GGA-PBE gives rock-salt NaBr (Fm-3m) (-1.5% biaxial strain in the (111) plane) a softest optical mode frequency at q = 0 (negative if unstable) of 129.0 cm⁻¹, a one-third of the trace of the high-frequency dielectric tensor of 2.855, a zero-frequency electronic refractive index (directional average) of 1.690 and a refractive index difference n_e − n_o of 0.003. In the lab, unstrained NaBr (Fm-3m) shows an electronic permittivity of 2.6 and a refractive index of 1.64 (single crystal, at 589.3 nm).
AM05 predicts that MgCuO2 (P-6m2) has a softest optical mode frequency at q = 0 (negative if unstable) of 219.6 cm⁻¹.
PET-OMat-S (machine-learned potential) gives In3GaAs4 (R3m) a softest optical mode frequency at q = 0 (negative if unstable) of 36.27 cm⁻¹.
PET-MAD-S 1.6 (machine-learned potential) predicts that YScGaN3 (yttrium scandium gallium nitride) (C2/m) has a softest optical mode frequency at q = 0 (negative if unstable) of -168.1 cm⁻¹.